Computed values

Ta4NiAl11 (space group C222) by SevenNet-0 (machine-learned potential) => volume 16 Å³/atom
Ag3Cu3Sn2 (space group Pm), ε_[001] = -1%, uniaxial by PET-MAD-S 1.6 (machine-learned potential) => volume 16 Å³/atom
LiSbO2 (space group Pmma) by DFT (LDA) (remark: doubtful: it relaxed to a cell whose proportions differ from the given one's by over 8%) => volume 13 Å³/atom
AgBiO2 (space group R-3m) by MACE-MPA-0 (machine-learned potential) => volume 19 Å³/atom
Mg3S2Se (space group I4/mmm) by DFT-PBEsol => volume 18 Å³/atom
rocksalt PbSe (space group Fm-3m), (111) plane strained biaxially by +0.5% by DFT-PBEsol => volume 29 Å³/atom; vs observed: unstrained PbSe (Fm-3m): volume 28.71 Å³/atom (diffraction)
SnSi4C5 (space group R3m), +1.5% biaxial strain in the (0001) plane by LAK => volume 12 Å³/atom
Ge5C (space group P3m1) by DFT-PBEsol => volume 19 Å³/atom
MnCoNi6 (space group P4/mmm), (001) plane strained biaxially by -1.6% by SevenNet-0 (machine-learned potential) => volume 11 Å³/atom
In2Ga2SeTe3 (space group Fmm2) by DFT-PBE => volume 31 Å³/atom
TiSi (space group Cmmm) by DFT-r2SCAN => volume 14 Å³/atom
ordered Hf1.5Ti0.5N (space group Amm2), ε_[001] = -1.2%, uniaxial by DFT-PBE => volume 15 Å³/atom
Ga2AlAs3 (space group I-4m2) by DFT-PBE => volume 24 Å³/atom
wurtzite AlSb (space group P63mc) by rSCAN => volume 29 Å³/atom; vs observed: AlSb (F-43m): volume 28.86 Å³/atom (diffraction)
Ru2Rh (space group C2/c), ε_[001] = +1.2%, uniaxial by DFT (LDA) => volume 13 Å³/atom
CuBe2As2 (space group P-3m1) by MACE-MPA-0 (machine-learned potential) => volume 15 Å³/atom